C2H10Cr2N2O7 (C2/c): calculated and measured properties

### Volume
| source | value | notes |
|---|---|---|
| experiment | 9.43 Å³/atom | 293 K, diffraction |
| r2SCAN+U+rVV10 | 8.85 Å³/atom | calculated |